Formula	Space group	Case	Method	Remark	Result	observed
RuBiFe2O6	R3	-	PBE+U	not the ground state	net magnetization 0.90 Bohr magnetons per atom	-
Ga2TeSe	No. 123	-	PET-MAD-S 1.6 (machine-learned potential)	-	lowest zone-centre optic mode frequency (negative when imaginary) -69.62 cm⁻¹	-
Ti4CN3	No. 123	uniaxial [001] strain of -1%	DFT-PBE	-	density of states N(E) averaged over approximately EF ± 0.2 eV 0.396 states/eV per atom; total energy per atom referenced to zero strain 1.549 meV per atom; uniaxial normal stress (compression negative) -5.213 GPa	-
Al3InP4	P-43m	+1% biaxial strain in the (001) plane, other dimensions held	DFT-PBEsol	-	lowest zone-centre optic mode frequency (negative when imaginary) 94.37 cm⁻¹	-
InAlN2	No. 187	-	MACE-MPA-0 (machine-learned potential)	-	lowest zone-centre optic mode frequency (negative when imaginary) -321.0 cm⁻¹	-
MgZnSi2O6	No. 146	-	SevenNet-l3i5 (machine-learned potential)	-	VRH shear modulus G 91.51 GPa; VRH-averaged elastic modulus E 235.8 GPa; c11 398.0 GPa; c12 151.3 GPa; c13 73.89 GPa; c33 308.9 GPa	-
RuNiSi2	No. 4	under uniaxial strain of +2% in the [010] direction, other dimensions fixed	DFT-r2SCAN	-	total energy per atom referenced to zero strain 4.631 meV per atom; uniaxial normal stress (compression negative) 6.173 GPa	-
Mg2ZnO3	No. 164	uniaxial [0001] strain of -3.6%	RPBE+D4	-	calculated lowest direct bandgap 3.424 eV	-
MnFeAs	No. 129	uniaxial [110] strain of -1.5%	DFT-PBE	-	net magnetization 0.00 Bohr magnetons per atom	-
Ta6AuPd	Pm-3	-	DFT-PBEsol	-	volume 17.1 A^3/atom	-
RbN2	No. 139	(100)-plane biaxial strain: +0.75%	DFT-PBEsol	-	density of states N(E) averaged over approximately EF ± 0.2 eV 0.649 states/eV per atom; average electron speed at the Fermi level 3.360 10⁵ m/s; total energy per atom referenced to zero strain 0.263 meV per atom; mean in-plane normal stress in the tension-positive convention 0.324 GPa	-
InGaNAs	No. 156	-	DFT (LDA)	-	θD^el 323.7 K	-
Ge2Si	Imm2	at 8 GPa	PET-MAD-S 1.6 (machine-learned potential)	without LO-TO splitting	top zone-centre optical mode 449 cm⁻¹	-
fcc copper	-	-	DFT-PBEsol	-	density of states N(E) averaged over approximately EF ± 0.2 eV 0.296 states/eV per atom; average electron speed at the Fermi level 10.97 10⁵ m/s	-
Mo3Ru4NiB2	No. 127	-	DFT-PBE	-	a 9.309 angstrom; cell length c 2.894 angstrom	-
RuCuAl12	Amm2	-	DFT (LDA)	-	volume 15.3 A^3/atom	-
copper zinc tin sulphide	No. 31	-	DFT-r2SCAN	-	volume 19.8 A^3/atom	Cu2ZnSnS4 (I-4): volume = 20.02 Å³/atom (293 K, diffraction)
nickelous fluoride	No. 136	lattice parameters set to VF2 values	PET-OMat-S (machine-learned potential)	without LO-TO splitting	top zone-centre optical mode 408 cm⁻¹	-
AuCu3-type YIn3	No. 221	-	DFT-PBEsol	-	Poisson's ratio (Hill) 0.291; longitudinal sound speed in the polycrystalline material 3.696 km s⁻¹; transverse sound velocity vt of the polycrystalline aggregate 2.005 km s⁻¹; θD^el 231.5 K	-
Sn4GeSi3	No. 25	(010)-plane biaxial strain: -2.4%	DFT-r2SCAN	-	d_max from Sn to its first coordination shell 2.740 angstrom; perpendicular strain ε⊥ along the (010) normal 1.486 %	-
InAlP2	P-4m2	+1.6% biaxial strain in the (001) plane	GW (G0W0@PBE)	-	calculated lowest direct bandgap 2.200 eV	In0.5Al0.5P (zincblende random alloy, F-43m): smallest direct gap = 2.6 eV (film, low-temperature optical absorption)
MgHg3S4	No. 6	-	DFT-PBEsol	-	volume 24.7 A^3/atom	-
Pb6Cd2S3Se5	No. 6	-	PET-OMAD-S (machine-learned potential)	-	VRH shear modulus G 21.02 GPa; VRH-averaged elastic modulus E 55.91 GPa; Poisson's ratio (Hill) 0.330; longitudinal sound speed in the polycrystalline material 3.241 km s⁻¹; transverse sound velocity vt of the polycrystalline aggregate 1.632 km s⁻¹; θD^el 184.5 K	-
BaSrHf2O6	No. 123	-	DFT-PBE	-	calculated lowest direct bandgap 3.901 eV	-